{"formula": "NaBi(BO3)2", "sg": "R-3c", "xc": "r2SCAN", "volume per atom [Å³/atom]": 12}
{"formula": "monoclinic PdI3Cl", "sg": "Cc, #9", "xc": "r2SCAN+rVV10", "heat of formation [eV per atom]": -0.2}
{"formula": "hexagonal Zr3Ti2Sb3S", "sg": "P63/mcm, #193", "xc": "r2SCAN", "total magnetic moment per atom [μB per atom]": 0.0}
{"formula": "tetragonal AgRuF6", "sg": "P42/mcm, #132", "xc": "r2SCAN", "heat of formation [eV per atom]": -1.8}
{"formula": "CrCl2", "sg": "R-3", "case": "transition: Néel", "observed": "CrCl2 (Pnnm): Curie-Weiss temperature = -149 K (magnetic susceptibility)", "xc": "r2SCAN+U fit to orders", "Curie–Weiss temperature ΘCW from exchange parameters fitted to magnetic orderings [K]": -326}
{"formula": "rhombohedral Na2CaMgF6", "sg": "R3, #146", "xc": "r2SCAN0", "heat of formation [eV per atom]": -3.6}
{"formula": "tetragonal SrMg2Cu3As3", "sg": "P4/nmm, #129", "xc": "HSE06", "heat of formation [eV per atom]": -0.6}
{"formula": "triclinic Li2ZnB2O5", "sg": "P1, #1", "xc": "HSE06", "heat of formation [eV per atom]": -2.3}
{"formula": "monoclinic Ba2ThZrO6", "sg": "C2/m, #12", "xc": "r2SCAN", "total magnetic moment per atom [μB per atom]": 0.0}
{"formula": "monoclinic Cd2P3Cl", "sg": "C2/c, #15", "xc": "r2SCAN", "total magnetic moment per atom [μB per atom]": 0.0}
{"formula": "CuCrSe2", "sg": "R3m", "case": "element: Cu", "xc": "r2SCAN+rVV10", "average binding energy of the Cu atoms [eV per atom]": 0.41, "relative volume increase over the lattice with all copper extracted [%]": 20.4, "energy of the fully Cu-extracted structure relative to competing phases [meV per atom]": 62, "binding energy averaged over the Cu atoms [eV]": 0.41, "energy above hull after full Cu removal [meV per atom]": 62}
{"formula": "orthorhombic NaLiY2Te4", "sg": "Imma, #74", "xc": "HSE06", "computed band gap Eg [eV]": 1.7}
{"formula": "triclinic Cu2AsP3", "sg": "P-1, #2", "xc": "HSE06", "computed band gap Eg [eV]": 1.3}
{"formula": "K2ZrO3", "sg": "C2/m", "xc": "r2SCAN+rVV10", "heat of formation [eV per atom]": -2.7}
{"formula": "orthorhombic CsCu2Cl3", "sg": "Cmcm, #63", "observed": "CsCu2Cl3 (Cmcm): optical gap = 4.33 eV (film, 90 K, optical absorption)", "xc": "r2SCAN+rVV10", "computed min. direct gap [eV]": 2.05}
{"formula": "Rb3Co3F14", "sg": "C2/m", "xc": "r2SCAN+U", "remark": "the magnetic order is undecided", "highest magnetic moment on any atom [μB]": 3.04, "magnetization [T]": 0.22, "energetic preference for ferromagnetism over the lowest-lying alternative ordering [meV per magnetic atom]": 0.0}